Calculated properties

compound & space group & case & functional & remark & E_form [eV atom⁻¹] & measured \\
\hline
Pb2ZrSnO6 & Fm-3m & - & rSCAN & - & -2.18 & - \\
rutile-type iridium oxide & - & - & DFT (PBEsol) & - & -0.89 & formation enthalpy = -243 kJ/mol (298 K, Barin thermochemical tables) \\
rhombohedral AgHF₂ (silver bifluoride) & No. 166 & - & PET-MAD-S 1.6 (machine-learned potential) & - & -1.40 & - \\
rhombohedral Ag₄PbP₁₀ & No. 160 & - & DFT (PBEsol) & - & -0.04 & - \\
hexagonal K₅LiSe₃ & No. 189 & - & r2SCAN meta-GGA & - & -1.19 & - \\
tetragonal MnIrAl₂ & No. 123 & - & rVV10 & doubtful: it includes the strain energy of another functional's geometry & -0.57 & - \\
monoclinic ordered K₁.₅Na₁.₅Au₃As₂ & No. 8 & - & PBE+D3 & doubtful: it includes the strain energy of another functional's geometry & -0.32 & - \\
trigonal VW₃Se₄Te₄ & No. 156 & - & r²SCAN+rVV10 & - & -0.39 & - \\
high tridymite (silica) & - & - & SevenNet-l3i5 (machine-learned potential) & - & -2.79 & SiO2 (low-temperature quartz, P3121): formation enthalpy = -911.5 kJ/mol (298 K) \\
tetragonal MnCuAl₄ & No. 97 & - & SevenNet-0 (machine-learned potential) & - & -0.23 & - \\
Ga4AsSb3 & P-43m & - & PET-OMat-S (machine-learned potential) & - & -0.17 & - \\
orthorhombic ordered NaTa₀.₅Nb₀.₅O₃ & No. 38 & - & DFT (PBE) & - & -2.57 & - \\
Ga2TeSe & P-6m2 & P-6m2 order with 5% unlike pairs & DFT-LDA & doubtful: it includes the strain energy of another functional's geometry & -0.38 & - \\
orthorhombic NdV₄FeTl₇ & No. 44 & - & DFT (PBE) & - & 0.33 & - \\
monoclinic Pt₃Ni₃Ge₂Si & No. 6 & - & PET-OMat-S (machine-learned potential) & - & -0.42 & - \\
hexagonal BaAlGa & No. 187 & - & vdW-DF2 & - & -0.53 & - \\
orthorhombic GeBi₂S₂Te₂ & No. 44 & - & DFT-LDA & doubtful: it includes the strain energy of another functional's geometry & -0.15 & - \\
cubic niobium nitride & - & - & r2SCAN meta-GGA & - & -1.11 & NbN (hexagonal): formation enthalpy = -1.23 eV/atom \\
RuCo3Si8 & C2/m & - & DFT (PBEsol) & - & -0.51 & - \\
CoNiGe2 & Pmc21 & - & r2SCAN meta-GGA & - & -0.19 & - \\
MgMnOS & Cm & - & DFT (PBE) & - & -1.37 & - \\
hexagonal NbSeTe & No. 186 & - & PBE+D3(BJ) & - & -0.63 & - \\
trigonal ordered Mg₀.₅Zn₀.₅S₀.₇₅Se₀.₂₅ & No. 156 & - & SevenNet-0 (machine-learned potential) & - & -1.05 & - \\
trigonal CdIn₂SnO₆ & No. 164 & - & PBEsol+D3(BJ) & doubtful: it includes the strain energy of another functional's geometry & -1.44 & - \\
trigonal Zr₄Mo₂ON & No. 164 & - & DFT (PBE) & - & -0.87 & - \\
rhombohedral Mn₂OTe & No. 166 & - & DFT (PBEsol) & doubtful & -0.45 & - \\
B2NP & P-6m2 & - & PBE+D3(BJ) & - & 0.16 & - \\
orthorhombic HfTa₃O₈ & No. 65 & - & r2SCAN meta-GGA & doubtful: it includes the strain energy of another functional's geometry & -2.86 & - \\
rhombohedral Cd₂BiCl & No. 160 & - & MACE-MPA-0 (machine-learned potential) & doubtful: it relaxed to a cell whose proportions differ from the given one's by over 8% & -0.29 & - \\
hexagonal SrGa₂ (strontium digallide) & No. 191 & - & revPBE & - & -0.56 & - \\
Ga₃SbTe₆ & - & two-dimensional crystal & DFT (PBEsol) & - & -0.15 & - \\
orthorhombic NbWMo₃ & No. 42 & - & MACE-MPA-0 (machine-learned potential) & - & -0.05 & - \\